Compound & Space group & Case & experimental value & Method & Volume [Å³ per atom] \\
\hline
rhombohedral AlCu & R-3m, No. 166 & uniaxial strain ∥ [0001]: +2.4% & unstrained AlCu (C2/m): volume = 14.03 Å³/atom (diffraction) & PW91 & 13.8 \\
zinc-blende aluminum arsenide & F-43m, No. 216 & - & volume = 22.67 Å³/atom (diffraction) & PET-OMat-S (machine-learned potential) & 23.6 \\
BaZnO2 & P3121 & +0.75% biaxial strain in the (0001) plane & unstrained BaZnO2 (P3121): volume = 17.00 Å³/atom (diffraction) & CHGNet 0.3.0 (machine-learned potential) & 17.7 \\
cubic Li2O (lithium oxide) & Pn-3m, No. 224 & - & Li2O (Fm-3m): volume = 8.22 Å³/atom (diffraction) & vdW-DF-C09 & 12.4 \\
hexagonal O6PbSc2Zn & P-6m2, No. 187 & - & - & DFT-PBE & 13.0 \\
monoclinic NbSe4W & C2/m, No. 12 & (100) plane strained biaxially by -1% & - & PBE+D3(BJ) & 20.1 \\
InB6N7 & Fmm2 & - & - & GFN1-xTB (tight binding) & 10.3 \\
monoclinic BaO12Sb4Sr & P2/m, No. 10 & (001) plane strained biaxially by -0.75% & - & MACE-MPA-0 (machine-learned potential) & 15.6 \\